Computed values

PBE+U run on EuIn2As2 (P63/mmc) finished: average volume per atom = 29.0 Å^3/atom; vs measured: volume = 27.42 Å³/atom (90 K, diffraction)
GGA-PBEsol run on zinc silicon nitride (ZnSiN2) (P3m1), (0001) biaxial strain, ε = +1.2% finished: wavenumber of the lowest-lying optical phonon at the Brillouin zone centre (negative if imaginary) = 163.5 1/cm
r2SCAN meta-GGA run on AlIn3As4 (Cm) (remark: doubtful) finished: enthalpy of formation = -0.43 eV atom⁻¹
GGA-PBE run on NbMoN2 (R-3m) finished: average volume per atom = 10.5 Å^3/atom
r2SCAN meta-GGA run on yttrium hexaboride (YB6) (Pm-3m), (111) biaxial strain, ε = +1.5% finished: average volume per atom = 9.9 Å^3/atom
Stillinger-Weber (force field) run on ordered Cd0.25Hg0.75S0.75Se0.25 (Amm2) finished: Hill-averaged shear modulus GH = 26.13 GPa, modulus of elasticity (Hill average) = 68.89 GPa, isotropic Poisson ratio (VRH) = 0.318, polycrystalline longitudinal sound velocity = 3.697 km/s, polycrystalline shear wave velocity = 1.909 km/s, Debye temperature from elastic constants = 215.5 K
r2SCAN+D3(BJ) run on BiSbSeTe2, atomically thin sheet finished: harmonic average of the effective mass of holes over crystal directions = 0.303 m0
HSE06@PBE run on willemite-II silicon nitride finished: calculated E_gap = 5.50 eV; vs measured: Si3N4 (amorphous): band gap = 5.0 eV (stoichiometric)
PET-OMAD-S (machine-learned potential) run on Pb6SSe2Te3 (C2/m), +3.6% biaxial strain in the (001) plane, other dimensions held finished: E(ε) − E(0) = 21.74 meV per atom, mean in-plane normal stress in the tension-positive convention = 3.006 GPa
r2SCAN meta-GGA run on berthierite (FeSb2S4) (Pnma), -2.4% strain along [100], no Poisson relaxation (remark: doubtful) finished: mean nearest-neighbour distance = 2.360 Å, shortest S nearest-neighbour distance = 2.241 Å, d_max from S to its first coordination shell = 2.446 Å
GGA-PBE run on W3Mn3B (Fd-3m) finished: net spin moment = 0.26 μB/atom
GGA-PBE run on AsSbSeTe2, atomically thin sheet finished: conduction band minimum below the vacuum level = 4.28 eV
AM05 run on manganese telluride (MnTe) (P63/mmc) finished: average volume per atom = 21.6 Å^3/atom; vs measured: MnTe (Fm-3m): volume = 26.73 Å³/atom (diffraction)
GGA-PBEsol run on BaAl2HfO6 (P4/mmm), at 1.5 GPa finished: average volume per atom = 10.2 Å^3/atom
MACE-MPA-0 (machine-learned potential) run on fcc gallium finished: c11 = 48.15 GPa, c12 = 49.90 GPa, c44 = 7.69 GPa
HSE06@PBE run on In3P2As (Cm), (001) biaxial strain, ε = -1% finished: calculated E_gap = 0.96 eV
GGA-PBE run on SnZrF6, atomically thin sheet finished: lattice constant a = 6.707 Å, b-axis length = 7.146 Å, mean nearest-neighbour distance = 2.083 Å, separation of the outermost nuclei along the surface normal = 4.434 Å, shortest Zr nearest-neighbour distance = 2.052 Å, d_max from Zr to its first coordination shell = 2.240 Å
SevenNet-l3i5 (machine-learned potential) run on ordered Mg1.5Cd1.5MnO4 (Pmm2) (remark: not the ground state) finished: Hill-averaged shear modulus GH = 56.29 GPa, modulus of elasticity (Hill average) = 148.6 GPa, isotropic Poisson ratio (VRH) = 0.320, polycrystalline longitudinal sound velocity = 6.059 km/s, polycrystalline shear wave velocity = 3.119 km/s, Debye temperature from elastic constants = 459.0 K
PET-OMat-S (machine-learned potential) run on La4TiCAs4 (P-6m2) finished: c44 = 12.66 GPa, isotropic Poisson ratio (VRH) = 0.395
PBE+U run on EuInAlO4 (C2) finished: lattice constant a = 9.377 Å, b-axis length = 5.526 Å, c lattice constant = 8.991 Å, conventional unit-cell parameter β = 95.50 °
GGA-PBE run on Hf2WTi2C5 (R3m), under uniaxial strain of +0.75% in the [1-100] direction finished: average volume per atom = 11.2 Å^3/atom
r2SCAN meta-GGA run on ordered MnSe0.5Te0.5 (P2/m), under uniaxial strain of +1.5% in the [001] direction finished: net spin moment = 0.00 μB/atom
GFN1-xTB (tight binding) run on open-framework silicon (Si24) finished: average volume per atom = 23.7 Å^3/atom; vs measured: Si (Fd-3m): volume = 20.02 Å³/atom (300 K, diffraction)
PW91 run on Sb2SeTe2, sheet, +4.8% biaxial strain in its plane finished: calculated min. direct gap = 0.748 eV
GGA-PBEsol run on MnGa2O4 (Fd-3m) finished: electron band mass = 0.27 m0
GGA-PBEsol run on HfTa2C3 (P-3m1), under uniaxial strain of -0.5% in the [1-100] direction finished: density of states within about 0.2 eV of the Fermi energy = 0.275 states/eV per atom, E(ε) − E(0) = 0.461 meV per atom, uniaxial stress (tension positive) = -2.524 GPa
GGA-PBEsol run on La4ZnAs4O (P-43m), (001) biaxial strain, ε = +3% finished: volumetric mass density = 6.116 g/cm^3, mean nearest-neighbour distance = 2.440 Å, shortest La nearest-neighbour distance = 2.400 Å, d_max from La to its first coordination shell = 2.400 Å, (001) out-of-plane strain = -1.961 %
MACE-MPA-0 (machine-learned potential) run on wurtzite SnC (P63mc) (remark: without LO-TO splitting) finished: highest optical phonon frequency at Γ = 488 1/cm
GGA-PBE run on ordered Hg0.5Zn0.5Se (R-3m) finished: density of states within about 0.2 eV of the Fermi energy = 0.432 states/eV per atom, ⟨vF⟩ = 4.661 10⁵ m/s
GGA-PBE run on CdBe4Se5 (I-4m2) finished: wavenumber of the lowest-lying optical phonon at the Brillouin zone centre (negative if imaginary) = 49.02 1/cm
r2SCAN meta-GGA run on MgCdZnO3 (P3m1), (0001) biaxial strain, ε = +1% finished: calculated min. direct gap = 0.459 eV
SevenNet-0 (machine-learned potential) run on Al6N5P (Cm) finished: Hill-averaged shear modulus GH = 68.45 GPa, modulus of elasticity (Hill average) = 178.6 GPa